| compound | symmetry | case | functional | remark | result | experiment |
|---|---|---|---|---|---|---|
| HfO2 (hafnia) | Pca2_1, #29 | - | Meep, on r2SCAN with the gap of HSE06 | - | wire-grid extinction ratio at 193 nm 1.8 dB; wire-grid transmittance at 193 nm 81 % | - |
| CrReO4 | C2/m | - | r2SCAN+rVV10 | - | width of the hyperbolic range of photon energy 0.00 eV; chroma C* 10; lightness L* 60; redness a* 4; yellowness b* 9; share of sunlight that a flat surface absorbs 68 % | - |
| Br2F4GeRb2 | I4/mmm, #139 | - | the Bethe-Salpeter equation for an X-ray absorption spectrum (on r2SCAN's bands) | - | cross-section at the first peak of the F K edge by the Bethe-Salpeter equation 1.52 Mb | - |
| LaNa3O3 | Pm-3m, #221 | temperature: 300, carriers: electrons, doping: 19 | r²SCAN | - | ratio of the best axis's peak power factor with electrons at 300 K by AMSET to the worst axis's at that doping 1.0; peak figure of merit with electrons at 300 K for an assumed lattice 0.08; electrons' deformation potential 1.1 eV; electronic permittivity, as AMSET was given it 3.4; static permittivity, as AMSET was given it 12.2 | - |
| BiMnO5V | P-1, #2 | - | r2SCAN+U | - | calculated least direct gap 2.20 eV; calculated band gap with spin-orbit coupling 2.09 eV | band gap 1.8 eV (powder, diffuse reflectance) |
| Ag2Ga2Se3S | C2 | - | self-consistent phonons (a learned potential corrected by r2SCAN, on DFT's structure as the potential relaxed it when warm) | - | temperature from which it is stable by SCPH in a potential corrected to r2SCAN 0.0 K; anharmonicity σ, without zero-point motion, at 300 K by SCPH in a potential corrected to r2SCAN 0.27; static frequency of the softest mode that doubles the cell at 300 K by SCPH in a potential corrected to r2SCAN 27 cm⁻¹; static frequency of the lowest optical mode at Γ at 300 K by SCPH in a potential corrected to r2SCAN 27 cm⁻¹; static frequency of the lowest optical mode at Γ, if it's polar, at 300 K by SCPH in a potential corrected to r2SCAN 27 cm⁻¹; lowest static frequency in the superlattice at 300 K by SCPH in a potential corrected to r2SCAN 23 cm⁻¹ | - |
| IMnO6Rb | P312, #149 | - | r2SCAN+U | - | formation energy -1.25 eV/atom | - |
| Ca3Li2P4Zn2 | P-3m1, #164 | - | the Bethe-Salpeter equation for an X-ray absorption spectrum (on r2SCAN's bands) | at one of P's 2 sites | cross-section at the first peak of the P K edge by the Bethe-Salpeter equation 0.23 Mb | - |
| corundum-type Mg4O9Ta2 | - | - | HSE | - | formation energy -2.93 eV/atom | - |
| MgP4 (magnesium tetraphosphide) | P2_1/c, #14 | (100)-oriented surface | r²SCAN | - | surface energy 0.72 J/m2 | - |
| GeO5Sc2 | C2/c, #15 | - | Meep, on r2SCAN+rVV10 with the gap of HSE06 | - | wire-grid extinction ratio at 193 nm 1.5 dB; wire-grid transmittance at 193 nm 89 % | - |
| ordered Hg0.5Cd0.5O | C2/m, #12 | - | HSE | - | calculated band gap 1.94 eV | - |
| Co5Fe3 | Cmmm, #65 | - | r²SCAN | - | largest atomic moment 3.05 μB; magnetisation 2.35 T; size of the spin polarisation at Fermi level 58 %; lead of parallel spins over the best other order 139 meV per magnetic atom | - |
| Ru4U2Y3 | C2/m, #12 | - | r²SCAN | - | depth of absorption at 30.4 nm by TDDFT 13.4 nm; depth of absorption at 58.4 nm by TDDFT 14.1 nm; reflectance at 30.4 nm by TDDFT 2.22 %; reflectance at 58.4 nm by TDDFT 3.13 % | - |
| Hf2Hg | I4/mmm, #139 | - | r²SCAN | - | density 14.35 g/cm³; energy above competing phases -37 meV/atom; cohesive energy 4.56 eV/atom; states at Fermi level 0.70 per eV per atom | - |
| MgZn7O8 | P3m1 | - | r2SCAN+rVV10 | - | static dielectric constant 8.3 | - |